Simulation summary

* chalcopyrite copper aluminum telluride: r2SCAN-L a-axis length 6.044 angstrom, lattice parameter c 11.985 angstrom [experiment: a = 5.96, c = 11.77 Å (chalcopyrite, 298 K)]
* GaY (Cmcm): vdW-DF3-opt2 a-axis length 4.302 angstrom, b lattice parameter 10.827 angstrom, lattice parameter c 4.038 angstrom [experiment: a = 4.302, b = 10.86, c = 4.073 Å (diffraction, on the paper's own axes)]